Q: What does HSE06 hybrid DFT give for NaNO2 [Imm2]?
A: The mean atomic volume is 13.5 Å^3/atom.
Experimentally, it has a volume of 13.92 Å³/atom (diffraction).

Task: estimate the SevenNet-0 (machine-learned potential) result for BaAlGaO4 [P1].
Answer: mean atomic volume 16.0 Å^3/atom

Q: What does MACE-MPA-0 (machine-learned potential) give for Ba₂VO₄ [I4/mmm, no. 139] ((100) biaxial strain, ε = +2%)?
A: The mean atomic volume is 16.1 Å^3/atom.

Task: estimate the rVV10 result for BBr3 [P63/m] (at 2 GPa).
Answer: mean atomic volume 25.9 Å^3/atom
When BBr3 (P63/m) at ambient pressure is measured, the volume is 30.65 Å³/atom (diffraction).

Task: estimate the r2SCAN meta-GGA result for Al₂SiO₅ [Cmcm, no. 63].
Answer: mean atomic volume 9.2 Å^3/atom
In the lab, Al2SiO5 (P-1) shows a volume of 9.14 Å³/atom (diffraction).

Q: What does Stillinger-Weber (force field) give for CdZn2SeTe2 [P2] (-1.2% uniaxial strain along [010]) (remark: doubtful: it relaxed to a cell whose proportions differ from the given one's by over 8%)?
A: The mean atomic volume is 26.5 Å^3/atom.

Q: What does SG4 give for CaSO4 [I41/amd]?
A: The mean atomic volume is 12.4 Å^3/atom.
Experiment gives CaSO4 (Cmcm) a volume of 12.71 Å³/atom (diffraction).

Q: What does BEEF-vdW give for ZnCd₃Zr₄Bi₄ [I4mm, no. 107]?
A: The mean atomic volume is 25.7 Å^3/atom.

Q: What does HISS give for Ru₅Ge [P2/m, no. 10] (+2% [010] uniaxial strain)?
A: The mean atomic volume is 13.5 Å^3/atom.

Task: estimate the HSE06 hybrid DFT result for Zr3Te2Se [R32].
Answer: mean atomic volume 22.4 Å^3/atom

Q: What does PET-OMat-S+D3(BJ) (machine-learned potential) give for YKSe2 [P-3m1]?
A: The mean atomic volume is 28.6 Å^3/atom.

Task: estimate the HSE06 hybrid DFT result for RhPt₂Al₄ [R3̄m, no. 166].
Answer: mean atomic volume 15.0 Å^3/atom

Task: estimate the GGA-PBEsol result for YInCu2O4 [P-3m1] (1 + 1 superlattice).
Answer: mean atomic volume 14.4 Å^3/atom

Task: estimate the r2SCAN+D3(BJ)-ATM result for Li4IClBr2 [I-4].
Answer: mean atomic volume 25.0 Å^3/atom

Task: estimate the HSE06 hybrid DFT result for Sc₂RuPt [P4/mmm, no. 123].
Answer: mean atomic volume 16.8 Å^3/atom

Q: What does MACE-MPA-0 (machine-learned potential) give for AgLaPt [P4/nmm, no. 129]?
A: The mean atomic volume is 23.2 Å^3/atom.

Task: estimate the GGA-PBEsol result for SrNb2O6 [C2/m].
Answer: mean atomic volume 14.6 Å^3/atom
As measured, SrNb2O6 (P21/c) has a volume of 13.18 Å³/atom (diffraction).

Task: estimate the HSE06 hybrid DFT result for BaZnGa₂Al [I4̄m2, no. 119] (-2% [001] uniaxial strain).
Answer: mean atomic volume 22.2 Å^3/atom

Task: estimate the SCAN result for RbSrMg₄ [F4̄3m, no. 216].
Answer: mean atomic volume 33.5 Å^3/atom

Q: What does PET-OMAD-S (machine-learned potential) give for GaAl₅PAs₅ [P3m1, no. 156] ((0001) biaxial strain, ε = +2.4%)?
A: The mean atomic volume is 23.3 Å^3/atom.

Task: estimate the r2SCAN meta-GGA result for LaScNi₂Al₂ [P3̄m1, no. 164].
Answer: mean atomic volume 19.0 Å^3/atom

Q: What does r2SCAN meta-GGA give for AuGaSiSe₄ [I4̄, no. 82]?
A: The mean atomic volume is 25.0 Å^3/atom.

Q: What does HSE03 give for Y₄Ti₄Sn₃Ge [I4mm, no. 107] (remark: doubtful)?
A: The mean atomic volume is 23.3 Å^3/atom.

Q: What does r2SCAN meta-GGA give for Heusler Ni₂ZnGe?
A: The mean atomic volume is 11.8 Å^3/atom.